Simulation summary

Ba₂Bi₂O₂Se₃ (space group C2/m) was studied in r2SCAN, where its mean atomic volume equals 26.9 Å³ per atom. Measurements on Ba2Bi2O2Se3 (P21/c) find a volume of 26.45 Å³/atom (295 K, diffraction).
Within GFN1-xTB (tight binding), WZ aluminum arsenide (at 1 GPa) is found to have a mean atomic volume of 21.4 Å³ per atom. Experiment gives AlAs (F-43m) at ambient pressure a volume of 22.67 Å³/atom (diffraction).
Ag (space group Fm-3m) was studied in optB86b-vdW, where its mean atomic volume equals 17.1 Å³ per atom. In the lab, Ag (Fm-3m) shows a volume of 17.05 Å³/atom (293 K, diffraction).
intermetallic Y₂RuNi (space group P4/mmm) was studied in r2SCAN, where its mean atomic volume equals 19.4 Å³ per atom.
intermetallic LaIr (space group P6₃/mmc) was studied in HSE06, where its mean atomic volume equals 24.9 Å³ per atom.
Ta2NbMo5 (space group C2/m) was studied in PBEsol, where its mean atomic volume equals 16.1 Å³ per atom.
Zn₄SeS₃Br₄ (space group P1) was studied in r2SCAN+D3(BJ), where its mean atomic volume equals 24.1 Å³ per atom.
rock-salt tin arsenide (at 4 GPa) was studied in PBEsol, where its mean atomic volume equals 22.2 Å³ per atom.
Within PET-OMAD-S (machine-learned potential), stannite CuZn₂GaSe₄ is found to have a mean atomic volume of 21.9 Å³ per atom.
Within LC-ωPBE, Li2SiSeS2 (space group Cc) is found to have a mean atomic volume of 20.2 Å³ per atom.
Within PBEsol, Pb6S2SeTe3 (space group C2/m) is found to have a mean atomic volume of 29.8 Å³ per atom.
Within PBEsol, kesterite CZTSe (at 4.5 GPa) is found to have a mean atomic volume of 21.4 Å³ per atom. In experiments on Cu2ZnSnSe4 (I-42m) at ambient pressure, the volume is 22.93 Å³/atom (diffraction).
Within rVV10, W3MoS3Se5 (space group P3m1) is found to have a mean atomic volume of 20.3 Å³ per atom.
Within PET-OMAD-S (machine-learned potential), Sn₃HfO₈ (tin hafnium oxide) (space group Cmmm) is found to have a mean atomic volume of 12.2 Å³ per atom.
Ga4AlAs2P3 (space group Imm2) was studied in HISS, where its mean atomic volume equals 21.0 Å³ per atom.
Within r2SCAN, ordered Ge₀.₂₅Si₀.₇₅ (space group P2/m) (-1.5% biaxial strain in the (010) plane) is found to have a mean atomic volume of 20.3 Å³ per atom.
Within HSE06, wolframite indium tantalate (+1% biaxial strain in the (001) plane) is found to have a mean atomic volume of 12.2 Å³ per atom. In the lab, unstrained InTaO4 (P2/c) shows a volume of 11.98 Å³/atom (diffraction).
Within r2SCAN, intermetallic Mg₂NbIn (space group P4/mmm) is found to have a mean atomic volume of 19.6 Å³ per atom.
Ta₃MoC₄ (tantalum molybdenum carbide) (space group Pmmm) was studied in PBEsol, where its mean atomic volume equals 10.8 Å³ per atom.
Y₂Ag₂Te (yttrium silver telluride) (space group P-6m2) was studied in MACE-MPA-0 (machine-learned potential), where its mean atomic volume equals 26.9 Å³ per atom.
Within PET-OMAD-S (machine-learned potential), K2TaNbO6 (space group Imm2) is found to have a mean atomic volume of 12.7 Å³ per atom.
Within r2SCAN, LiAg3O2 (space group Amm2) is found to have a mean atomic volume of 13.9 Å³ per atom. Experimentally, LiAg3O2 (Ibam) has a volume of 14.10 Å³/atom (diffraction).
AgCr₂BiCl₈ (silver chromium bismuth chloride) (space group I422) was studied in r2SCAN+rVV10 (remark: not the ground state), where its mean atomic volume equals 23.1 Å³ per atom.
ordered W₀.₅Mo₀.₅Ru (space group P4/mmm) was studied in SOGGA, where its mean atomic volume equals 14.4 Å³ per atom.